DFT results

Compound & Symmetry & Case & observed & Method & Remark & Result \\
\hline
ErBiO4 & P2/c & - & - & DFT-HSE06 & 4f levels left out & calculated energy gap 2.12 eV \\
AuOs$_8$Sb$_6$Sn$_3$Ta$_9$ & P31m & temperature: 300 & - & Boltzmann equation in r2SCAN & - & avg. lattice thermal conductivity (LTC) at room temperature with the r2SCAN meta-GGA 13.5 W m-1 K-1; smallest principal value of the lattice thermal conductivity tensor at room temperature from the Boltzmann transport equation with r²SCAN 13.40 W m-1 K-1; ratio of κ$_L$ in the most conductive direction to that in the least conductive at room temperature (Boltzmann transport, r²SCAN) 1.02; mean fractional phonon linewidth at room temperature from r²SCAN Boltzmann transport calculations 0.30 % \\
LiGaGe2N4 & I-4 & temperature: 300 & - & DFT-r2SCAN & - & largest eigenvalue of κ$_{lat}$ (r2SCAN, phonon BTE, T = 300 K) 83.35 W m-1 K-1; average lattice thermal conductivity κ$_L$ at room temperature without isotope scattering (Boltzmann transport equation, r2SCAN) 83.24 W m-1 K-1; four-phonon contribution to the total scattering rate of heat-carrying phonons at room temperature (BTE, r2SCAN) 1.7 %; cutoff MFP giving half of the total lattice thermal conductivity at room temperature by the BTE with the r2SCAN meta-GGA 249.6 nm; phononic thermal conductivity κ$_{ph}$ parallel to the crystallographic a axis at room temperature from the BTE at the r2SCAN level 68.49 W m-1 K-1; κ$_L$ along b at room temperature (r2SCAN, phonon BTE) 68.49 W m-1 K-1 \\
CdP$_2$ & I4$_1$22 & temperature: 300 & CdP2 (P43212): thermal conductivity 15 W/(m K) (single crystal, 300 K) & r2SCAN+rVV10 & - & lattice thermal conductivity along the c axis at room temperature (BTE, r2SCAN) 7.52 W m-1 K-1 \\
O$_6$SnTa$_2$(0001) & P-31m & - & - & DFT-r2SCAN & - & surface energy γ 0.07 J/m² \\
Cu$_3$In$_6$Se$_{13}$SnTl & R3 & - & - & r2SCAN+rVV10 & - & calculated density 5.71 g/cm³; atomisation energy per atom 3.43 eV per atom \\
Hf$_2$O$_{16}$Ta$_2$ZnZr$_3$(100) & P2$_1$ & - & - & DFT-r2SCAN & - & surface energy γ 1.37 J/m² \\
CaPd$_6$Sb$_6$Sr$_2$Ti$_3$(0001) & P3m1 & - & - & DFT-r2SCAN & - & surface energy γ 0.91 J/m² \\